Mg2AlGa3O8 (R-3m) was studied in r2SCAN, where its average volume per atom equals 10 Å^3/atom.
Within r2SCAN+D4, Rb2CdF2Cl2 (I4/mmm) (at 6 GPa) is found to have an average volume per atom of 21 Å^3/atom.
CrRh2 (P63/mmc) was studied in SG4, where its average volume per atom equals 13 Å^3/atom.
Pd2AuInSn (P3m1) was studied in PBEsol, where its average volume per atom equals 19 Å^3/atom.
Within HISS, Sn3Ge (C2/m) is found to have an average volume per atom of 31 Å^3/atom.
cubic cesium lead chloride (Pm-3m) was studied in r2SCAN, where its average volume per atom equals 37 Å^3/atom. Measurements on it find a volume of 35.22 Å³/atom (diffraction).
Within PET-OMat-S (machine-learned potential), Au5Cu (P4/mmm) is found to have an average volume per atom of 17 Å^3/atom.
Within r2SCAN, Na2LaSbTe4 (P2/m) is found to have an average volume per atom of 33 Å^3/atom.
ScVO2Cl2 (Pmm2) was studied in rVV10, where its average volume per atom equals 18 Å^3/atom.
Within r2SCAN, B19 WIr (Pmma) is found to have an average volume per atom of 15 Å^3/atom. Measurements on it find a volume of 14.78 Å³/atom (diffraction).
MgYAlGe2 (P3m1) was studied in WC, where its average volume per atom equals 21 Å^3/atom.
TaTi2SiC4 (P3m1) (-1.6% strain applied along the [0001] axis) was studied in r2SCAN, where its average volume per atom equals 13 Å^3/atom.
Within r2SCAN+rVV10, L12 Ni3Ge (Pm-3m) (+0.8% uniaxial strain along [111]) is found to have an average volume per atom of 11 Å^3/atom.
Al3P2As (I-4m2) (+1% biaxial strain in the (001) plane) was studied in LDA, where its average volume per atom equals 21 Å^3/atom.
BeZn4S5 (I-4m2) (-1.2% biaxial strain parallel to (001)) was studied in HISS, where its average volume per atom equals 18 Å^3/atom.
Within r2SCAN+rVV10, WTaAl10 (P312) is found to have an average volume per atom of 15 Å^3/atom.